Benchmark for K2SnCl6 (Fm-3m)

Lattice constant a: calculated: DFT (LDA) 9.623 Å | expt.: 10.003 Å (K2PtCl6 type); 10 Å (cubic)
Density: calculated: DFT (LDA) 3.053 g/cm³ | expt.: 2.7 g/cm³ (cubic I1_1); 2.71 g/cm³ (cubic); 2.687 g/cm³ (specific gravity)
Formation energy: calculated: DFT (LDA) -1.673 eV/atom; MACE-MPA-0+D3(BJ) (machine-learned potential) -1.725 eV/atom; SevenNet-l3i5 (machine-learned potential) -1.499 eV/atom | expt.: -1518 kJ/mol, or -1.748 eV/atom (formation enthalpy, single crystal, 298 K); -1482 kJ/mol, or -1.707 eV/atom (formation enthalpy, cubic); -362.9 kcal/mol, or -1.749 eV/atom (formation enthalpy, single crystal); -1477 kJ/mol, or -1.7009 eV/atom (formation enthalpy, 298 K)
Volume: calculated: DFT (LDA) 24.75 Å³/atom; PW91 29.75 Å³/atom; SevenNet-l3i5 (machine-learned potential) 29.82 Å³/atom; MACE-MPA-0+D3(BJ) (machine-learned potential) 27.31 Å³/atom; PET-MAD-S 1.6 (machine-learned potential) 27.79 Å³/atom | expt.: 27.64 Å³/atom (diffraction)